Calculated properties

At the DFT-HSE06 level, wurtzite HgS (P63mc) shows a theoretical band gap of 0.46 eV. In the lab, HgS (cinnabar (alpha), P3121) shows a band gap of 2.1 eV (direct).
According to r²SCAN-L, ordered PtNiGe0.5Si0.5 (P4mm, #99) has a density of states within about 0.2 eV of the Fermi level of 0.139 states/eV per atom.
At the DFT-PBEsol level, CoNiGeSi (Pm, #6) (+1% biaxial strain in the (001) plane, other dimensions held) shows a density of states within about 0.2 eV of the Fermi level of 0.359 states/eV per atom, an energy relative to the unstrained cell of 3.156 meV/atom and a mean in-plane stress, positive in tension of 4.093 GPa.
According to HSEsol, Nb4Ru4CN3 (P-1) has a density of states within about 0.4 eV of the Fermi level of 0.341 states/eV per atom.
At the HSE12s level, ordered TiP0.5Sb0.5 (P63/mmc, #194) (-2% uniaxial strain along [11-20]) shows a theoretical band gap of 0.00 eV.
At the PBEsol+SOC level, ErPtO2 (R-3m, #166) (on the lattice of ErNiO2) shows a largest spin moment on one atom of 2.637 μB and a largest orbital moment on one atom, in size of 2.891 μB.
At the HSEsol+SOC level, MoWCoNi2Si4 (P1) shows a density of states within about 0.4 eV of the Fermi level of 0.335 states/eV per atom.
According to WC, Ti4CoHg (P4/mmm, #123) has a net moment of 0.05 μB/atom.
At the EAM (force field) level, Cu (Fm-3m) (+3% uniaxial strain along [001]) shows an energy relative to the unstrained cell of 2.372 meV/atom and a uniaxial stress, positive in tension of 2.264 GPa.
According to rVV10, C2H6N4Se2 (P21/c, #14) (at 1.5 GPa) (remark: without LO-TO splitting) has a top optical phonon of 3263 cm-1.
According to DFT-r2SCAN, Ti5Al3 (I4/mcm, #140) has a net moment of 0.43 μB/atom.
At the rev-vdW-DF2 level, FeTeCl7 (P1, #1) (remark: doubtful) shows a mean electron mass of 7.24 m_e.
According to BEEF-vdW, LaTaN2O (P4mm) has an elastic constant C33 of 141.3 GPa, an elastic constant C44 of 7.80 GPa and a Poisson's ratio (Hill average) of 0.381.
According to DFT-r2SCAN, Cs2RhBr5 (P4/mmm) (on the lattice of Cs2RhCl5) has a mean distance to the nearest neighbour of 2.755 Å and a mean distance from the Br site to its first shell of neighbours of 2.483 Å.
According to optB88-vdW, SbOBr (P4/nmm, #129) has a mean electron mass of 0.34 m_e.
At the PET-OMat-S (machine-learned potential) level, Ni3AuCu2 (P6/mmm, #191) shows an elastic constant C44 of 42.32 GPa, a Poisson's ratio (Hill average) of 0.292, a longitudinal speed of sound in a polycrystal of 4.752 km/s, a transverse speed of sound in a polycrystal of 2.575 km/s and an elastic Debye temperature of 352.8 K.
At the BLYP+D3(BJ) level, CuSiO3 (R3c, #161) shows a volume of 8.6 Å³/atom. Experimentally, CuSiO3 (R-3) has a volume of 15.50 Å³/atom (diffraction).
According to DFT-PBEsol, Zr2FeAu (Pmc21, #26) has an energy of formation of -0.36 eV/atom.
According to DFT-HSE06, NiPtSe2 (Pnnm, #58) has a theoretical band gap of 0.00 eV.
According to MACE-MPA-0 (machine-learned potential), Ti6Nb3FeRu2 (Cmmm, #65) (-1.5% uniaxial strain along [100]) has an energy relative to the unstrained cell of 1.024 meV/atom and a uniaxial stress, positive in tension of -1.376 GPa.
At the BLYP level, Fe2S3 (C2/m, #12) (remark: doubtful: it includes the strain energy of another functional's geometry) shows an energy of formation of -0.25 eV/atom.
According to DFT-PBEsol, BiSbTe3 (C2/m, #12) has a lattice constant a of 19.22 Å, a lattice constant b of 4.331 Å, a lattice constant c of 7.811 Å, a density of 7.352 g/cm³, a mean distance to the nearest neighbour of 2.971 Å and a β of the conventional cell of 97.49 °.
At the DFT-r2SCAN level, IrCuHgGa (I-4m2) shows a volume of 15.2 Å³/atom.
At the TM level, MgFe2B2 (I4/mmm, #139) (remark: not the ground state) shows a volume of 9.8 Å³/atom.
At the r²SCAN+rVV10 level, Al3B3N4As2 (P3m1, #156) shows a volume of 11.3 Å³/atom.
At the sX-LDA level, Al2NP (Pmn21, #31) shows a theoretical smallest direct gap of 0.532 eV.
According to DFT-r2SCAN, Hg8SSe7 (P3m1) (on the lattice of Cd8SSe7) has a mean distance to the nearest neighbour of 2.636 Å and a mean distance from the Hg site to its 4 nearest neighbours of 2.645 Å.
According to r²SCAN0, Y6WS12 (R-3) (-0.8% biaxial strain in the (0001) plane) has a theoretical smallest direct gap of 2.272 eV.
At the DFT-PBEsol level, Hf5MoCu2 (I4/mmm, #139) shows a density of states within about 0.2 eV of the Fermi level of 1.074 states/eV per atom.
At the DFT-HSE06 level, HgIn2O4 (Fd-3m, #227) shows a theoretical band gap of 1.66 eV.
At the DFT-PBEsol level, Sr2NiTeO6 (I4/m, #87) (remark: not the ground state) shows a largest spin moment on one atom of 1.539 μB.
At the PET-OMat-S (machine-learned potential) level, Ag3LaGa2O6 (C2/m) (-2% uniaxial strain along [100]) shows an energy relative to the unstrained cell of 2.252 meV/atom and a uniaxial stress, positive in tension of -2.481 GPa.